{"formula": "rhombohedral YU2S2", "sg": "R-3m", "xc": "DFT-r2SCAN", "shear modulus [GPa]": 92, "Young's modulus [GPa]": 223}
{"formula": "tetragonal ZnIn2S4 (zinc indium sulfide)", "sg": "I-42d", "xc": "DFT-HSE06", "calculated least direct gap [eV]": 2.45, "measured": "ZnIn2S4 (hexagonal, P63mc): band gap = 2.4 eV (powder, UV-vis diffuse reflectance)"}
{"formula": "LuMgRhSn", "sg": "F-43m", "xc": "DFT-PBE", "net magnetic moment [μB per atom]": 0.0}
{"formula": "monoclinic KGeRuO5", "sg": "C2/c", "xc": "DFT-r2SCAN", "calculated band gap [eV]": 1.1}
{"formula": "orthorhombic LaSi2 (lanthanum disilicide)", "sg": "Cmmm", "xc": "DFT-r2SCAN", "formation energy [eV per atom]": -0.7, "measured": "LaSi2 (I41/amd): formation enthalpy = -183 kJ/mol (298 K)"}
{"formula": "Tl2ZrO3", "sg": "Cmcm", "xc": "HSEsol", "calculated least direct gap [eV]": 3.25, "density [g/cm³]": 8.29, "energy above competing phases [meV/atom]": 168}
{"formula": "ilmenite-type CuVO3", "sg": "R-3", "xc": "DFT-HSE06", "calculated least direct gap [eV]": 1.46}
{"formula": "Cr2SbO6", "sg": "P21", "xc": "r2SCAN+U", "calculated band gap [eV]": 0.0}